We ran PBEsol on tetragonal iron cobalt germanide Fe2CoGe (P4/mmm, tetragonal) ((100) in-plane biaxial strain of -1%) (remark: without LO-TO splitting) and found that its top zone-centre optical mode is 298 cm⁻¹.
We ran SevenNet-l3i5 (machine-learned potential) on monoclinic VTa3C2Si2 (Pm, monoclinic) (remark: without LO-TO splitting) and found that its top zone-centre optical mode is 601 cm⁻¹.
When trigonal magnesium cadmium zinc selenide MgCd3Zn2Se6 (P3m1, trigonal) is calculated with PET-OMat-S (machine-learned potential) (remark: without LO-TO splitting), the top zone-centre optical mode is 293 cm⁻¹.
When C40 VSi2 (P6222) is calculated with PET-MAD-S 1.6 (machine-learned potential) (remark: without LO-TO splitting), the top zone-centre optical mode is 436 cm⁻¹.
We ran r2SCAN on monoclinic PdRb2AsP (P2_1/m, monoclinic) (+2.4% biaxial strain in (001), no Poisson relaxation) (remark: without LO-TO splitting) and found that its top zone-centre optical mode is 402 cm⁻¹.
We ran PBEsol on cubic potassium tantalum oxide (KTaO3) (Pm-3m, cubic) ((110) in-plane biaxial strain of -1.5%) (remark: without LO-TO splitting) and found that its top zone-centre optical mode is 589 cm⁻¹. As measured, unstrained KTaO3 (Pm-3m) has a highest zone-centre phonon of 546 cm⁻¹ (single crystal, 300 K, hyper-Raman scattering).
When rhombohedral GeBi2S2Te2 (R3m, rhombohedral) is calculated with optB88-vdW (remark: without LO-TO splitting), the top zone-centre optical mode is 232 cm⁻¹.
When Na3GaP2O8 (C2/m) is calculated with PBEsol (remark: without LO-TO splitting), the top zone-centre optical mode is 1156 cm⁻¹.